DFT results

GFN1-xTB (tight binding) predicts that WMo3S4Se4 [P3m1] (+2% biaxial strain in the (0001) plane) (remark: doubtful: it relaxed to a cell whose proportions differ from the given one's by over 8%) has a conduction-band effective mass of 0.87 m_e.
DFT (PBE) predicts that antiperovskite Sr3SnO has a calculated density of 4.771 g cm⁻³, an average nearest-neighbor distance ⟨dNN⟩ of 2.800 Å, a cell parameter a of 5.172 Å and a ⟨d⟩ from the Sr site to its 2 NNs of 2.586 Å. When it is measured, the density is 4.78 g/cm³ (perovskite type) and a = 5.139 Å (cubic antiperovskite, single crystal, literature diffraction value).
DFT (PBE) predicts that TiVO3 [R3c] (remark: not the ground state) has a calculated density of 4.745 g cm⁻³, an average nearest-neighbor distance ⟨dNN⟩ of 1.986 Å, a cell parameter a of 5.005 Å, a unit cell dimension c of 14.21 Å and a ⟨d⟩ from the V site to its 6 NNs of 2.035 Å.
rev-vdW-DF2 gives SnPb4SSe4 [I4mm] (+0.5% uniaxial strain along [100]) a computed band-gap energy of 0.0 eV.
PBE+U predicts that EuAsP9 [Cmc21, no. 36] has a net spin moment of 0.6 μB per atom.
DFT (PBE) gives Co3Fe [P-6m2, no. 187] a density of electronic states g(E) within roughly 0.2 eV on either side of the Fermi level of 1.058 states/eV per atom, an average vF of 2.569 10⁵ m/s, a spin polarization near the Fermi level of -63.27 %, a largest atomic spin magnetic moment of 2.431 μB, a directionally averaged bare plasma frequency of 5.425 eV and an ab-plane unscreened plasma frequency of 5.439 eV.
PBE+D3(BJ) gives Ga2TeSe [P-6m2, no. 187] (1 GPa) (remark: without LO-TO splitting) a highest-frequency Γ mode without LO–TO splitting of 298 cm-1.
PBE+D3(BJ) predicts that ε-indium(II) selenide ((0001) biaxial strain, ε = -2.4%) has a cell parameter a of 3.941 Å, a unit cell dimension c of 16.91 Å, a calculated density of 5.660 g cm⁻³, an average nearest-neighbor distance ⟨dNN⟩ of 2.640 Å, a minimum distance from In to its nearest neighbors of 2.640 Å and a longest center-to-vertex distance in the In coordination polyhedron of 2.788 Å. Experiment gives unstrained InSe (P-6m2) a = 4.005, c = 16.64 Å (X-ray diffraction). Experiment gives unstrained InSe (phase not stated) a density of 5.55 g/cm³.
DFT (PBE) gives β-gallium mononitride a ν_VRH of 0.252, an empirically predicted hardness HV of 15.22 GPa, a polycrystalline P-wave velocity of 7.212 km/s, an isotropic aggregate VS of 4.152 km/s and a ΘD (elastic) of 601.5 K. In experiments on it, the Knoop hardness is 1830 kgf/mm², or 17.95 GPa (zincblende). In experiments on GaN (P63mc), the Poisson's ratio is 0.183 (298 K), the longitudinal speed of sound is 7.799 km/s (single crystal, average of measured single-crystal elastic constants) and the transverse speed of sound is 4.444 km/s (single crystal, average of measured single-crystal elastic constants). In experiments on GaN (wurtzite, P63mc), the Debye temperature is 600 K.
PET-MAD-S 1.6+D3(BJ) (machine-learned potential) gives Si2N2O [Cmc21] (-2% uniaxial strain along [100]) a strain energy of 3.990 meV/atom and a uniaxial stress σ (positive in tension) of -5.402 GPa.
DFT (PBEsol) gives Hf2NbTiSi4 [Pm, no. 6] a calculated density of 8.034 g cm⁻³, an average nearest-neighbor distance ⟨dNN⟩ of 2.521 Å, a cell parameter a of 5.109 Å, a unit cell dimension b of 3.704 Å, a unit cell dimension c of 6.665 Å and a lattice angle β of the conventional cell of 90.04 degrees.
rSCAN predicts that FeLa2BiO6 [R-3, no. 148] (+1.6% [1-100] uniaxial strain) has a largest atomic spin magnetic moment of 4.085 μB.